First-principles data

With vdW-DF-C09, we obtain for C15 ScIr2 a D(E) averaged from about 0.2 eV below to about 0.2 eV above E_F of 0.626 states/eV per atom.

With PBE, we obtain for tetragonal VNbO4 (I-4m2) (collinear AFM, moments changing sign from one (001) plane to the next) (remark: doubtful: it includes the strain energy of another functional's geometry) a relative energy vs. FM start of 12.17 meV per V atom.

With PBEsol, we obtain for orthorhombic Ga2Al2SbAs3 (Amm2) a CBM effective mass of 0.06 mₑ.

Calculations on orthorhombic HfZr2SnO8 (Amm2) (shear strain of +4.5% between the [001] and [100] directions) with PBEsol yield a calculated minimum direct band gap of 3.038 eV.

Calculations on tetragonal NaGa4 (I4/mmm) ([001] axis strained uniaxially by -0.5%) with PBEsol yield an a of 4.217 angstrom, a c of 11.16 angstrom, a ρ_calc of 5.050 g/cm3, a ⟨d_NN⟩ of 2.682 angstrom, a minimum distance from Ga to its nearest neighbors of 2.472 angstrom and a longest Ga bond length in the first coordination shell of 2.620 angstrom. Experiment gives unstrained NaGa4 (I4/mmm) a = 4.226, c = 11.263 Å.

Calculations on tetragonal HfZrSi2S8 (I-4m2) with PBEsol (remark: without LO-TO splitting) yield a highest phonon wavenumber at q = 0 (without LO–TO splitting) of 576 1/cm.

With RPBE, we obtain for rhombohedral Mo2Ru3 (R-3m) a D(E) averaged from about 0.2 eV below to about 0.2 eV above E_F of 1.280 states/eV per atom.

With PET-MAD-S 1.6 (machine-learned potential), we obtain for tetragonal WO3 (P-42_1m) an average volume per atom of 13.9 Å³ per atom. In experiments on WO3 (P21/c), the volume is 13.24 Å³/atom (diffraction).